Calculated properties

## Cr2AuSe4 [Fd-3m, No. 227]
HSE06 results
formation energy per atom: -0.6 eV per atom

## Pt2Co3Rh [Pmm2, No. 25]
LDA results
N(E) within ~0.2 eV of E_F: 1.372 states/eV per atom
spin polarisation in the vicinity of the Fermi level: -28.67 %
maximum site-projected spin moment: 1.798 Bohr magnetons

## Sc3Ni2Cu [P-3m1, No. 164], -0.8% (0001) biaxial strain
vdW-DF3-opt1 results
N(E) within ~0.4 eV of E_F: 0.725 states/eV per atom

## Sr3Zn4Si2 [C2/m, No. 12]
optB88-vdW results
N(E) within ~0.2 eV of E_F: 0.484 states/eV per atom

## La2NiO4 [I4/mmm]
GAM results
volume: 14 Å³/atom
lab value: volume 13.61 Å³/atom (diffraction)

## YInOS2 [P4/nmm, No. 129]
OFR2 results
m_h* (harmonic average over directions): 0.741 mₑ

## Mg2GdCu [I4/mmm, No. 139]
PBEsol results
bulk elastic modulus: 52 GPa

## Au2CdSiSe4 [I-42m, No. 121]
PBEsol results
remark: without LO-TO splitting
highest-frequency Γ mode without LO–TO splitting: 376 1/cm

## Pb3SnS4 [C2/c, No. 15], uniaxial strain ε = -0.5% along [001]
HSE06 results
calculated E_gap: 0.5 eV

## SnHfMoS6 [P3m1]
HISS results
calculated E_gap: 0.0 eV

## ordered In0.5Ga0.5N [R3m, No. 160], [11-20]–[1-100] shear strain: +3.6%
r2SCAN results
mean nearest-neighbor separation: 1.991 Å
minimum first-shell coordination distance d_min of Ga: 1.923 Å
longest Ga bond length in the first coordination shell: 2.051 Å

## ScZrP2 [R-3m, No. 166]
PBEsol results
bulk elastic modulus: 124 GPa